- La2NiGaO6 (space group C2/m), spins alternating (001) planes: r²SCAN ρ$_{calc}$ 7.161 g/cm^3, nearest-neighbor distance averaged over all atoms 2.004 Å
- MgCo4Ga3 (space group P4/mmm): r²SCAN ρ$_{calc}$ 8.264 g/cm^3, nearest-neighbor distance averaged over all atoms 2.465 Å, unit cell dimension a 4.048 Å, length of lattice vector c 5.753 Å, average distance from the Ga site to its 12 nearest neighbors 2.602 Å
- Sr4Ir4Ga2PbGe (space group I4mm): r²SCAN ρ$_{calc}$ 8.748 g/cm^3, nearest-neighbor distance averaged over all atoms 2.761 Å, unit cell dimension a 6.224 Å, length of lattice vector c 15.08 Å, average distance from the Pb site to its 4 nearest neighbors 2.751 Å
- hexagonal-diamond Ge: r²SCAN ρ$_{calc}$ 5.284 g/cm^3, nearest-neighbor distance averaged over all atoms 2.452 Å, unit cell dimension a 3.997 Å, length of lattice vector c 6.600 Å, average distance from the Ge site to its 4 nearest neighbors 2.457 Å; vs lab value: Ge (P63/mmc): a = 3.986, c = 6.577 Å (nanostructure, synchrotron X-ray diffraction); Ge (diamond cubic, Fd-3m): density 5.323 g/cm³ (293 K)
- Se4 W3 (space group P6$_{3}$/m, No. 176): r²SCAN ρ$_{calc}$ 9.999 g/cm^3, nearest-neighbor distance averaged over all atoms 2.546 Å, unit cell dimension a 9.987 Å, length of lattice vector c 3.335 Å, average distance from the W site to its 8 nearest neighbors 2.658 Å
- RbKHgSb (space group P-3m1): r²SCAN ρ$_{calc}$ 4.789 g/cm^3, nearest-neighbor distance averaged over all atoms 3.436 Å, unit cell dimension a 5.629 Å, length of lattice vector c 11.29 Å, shortest interatomic distance involving Hg 3.250 Å
- CuGa2Te4 (space group Ama2): r²SCAN ρ$_{calc}$ 5.757 g/cm^3, nearest-neighbor distance averaged over all atoms 2.587 Å, unit cell dimension a 8.305 Å, lattice constant b 8.434 Å, length of lattice vector c 11.75 Å
- ordered Ge$_{0.5}$Si$_{0.5}$O$_{2}$ (space group P1, No. 1): r²SCAN ρ$_{calc}$ 2.465 g/cm^3, nearest-neighbor distance averaged over all atoms 1.645 Å
- Au1 Ba1 F1 Se1 (space group P4/nmm, No. 129): PBEsol ρ$_{calc}$ 8.475 g/cm^3, nearest-neighbor distance averaged over all atoms 2.680 Å, unit cell dimension a 4.323 Å, length of lattice vector c 9.065 Å, average distance from the Au site to its 8 nearest neighbors 2.895 Å
- In2 Lu1 Ni1 (space group Cmcm, No. 63): PBEsol ρ$_{calc}$ 9.891 g/cm^3, nearest-neighbor distance averaged over all atoms 2.682 Å, unit cell dimension a 4.203 Å, lattice constant b 10.16 Å, length of lattice vector c 7.289 Å, average distance from the Lu site to its 13 nearest neighbors 3.182 Å
- Sr2Y2CuAgO8 (space group Amm2): r²SCAN ρ$_{calc}$ 5.886 g/cm^3, nearest-neighbor distance averaged over all atoms 2.059 Å, unit cell dimension a 5.449 Å, lattice constant b 5.460 Å, length of lattice vector c 12.37 Å
- Ni2 Ti2 V1 Zr3 (space group C2, No. 5): r²SCAN ρ$_{calc}$ 6.669 g/cm^3, nearest-neighbor distance averaged over all atoms 2.591 Å, unit cell dimension a 7.302 Å, lattice constant b 7.270 Å, length of lattice vector c 5.046 Å, interaxial angle β in the conventional cell 91.69 degrees
- Fe1 Lu1 N1 S1 (space group P4/mmm, No. 123): r²SCAN (remark: not the ground state) ρ$_{calc}$ 7.800 g/cm^3, nearest-neighbor distance averaged over all atoms 2.370 Å, unit cell dimension a 3.352 Å, length of lattice vector c 5.245 Å, average distance from the S site to its 6 nearest neighbors 2.454 Å
- InGa3PBi3 (space group Pmm2): r²SCAN ρ$_{calc}$ 6.779 g/cm^3, nearest-neighbor distance averaged over all atoms 2.608 Å, unit cell dimension a 4.363 Å, lattice constant b 8.879 Å, length of lattice vector c 6.209 Å, average distance from the Bi site to its 4 nearest neighbors 2.786 Å
- MnCo2Al (space group Pm-3m): r²SCAN ρ$_{calc}$ 7.202 g/cm^3, nearest-neighbor distance averaged over all atoms 2.460 Å, unit cell dimension a 5.690 Å
- Nb2 Si6 Ta1 (space group I2$_{1}$2$_{1}$2$_{1}$, No. 24), I212121 ordering, 67% unlike pairs: r²SCAN ρ$_{calc}$ 6.808 g/cm^3, nearest-neighbor distance averaged over all atoms 2.571 Å, unit cell dimension a 4.788 Å, lattice constant b 8.297 Å, length of lattice vector c 13.15 Å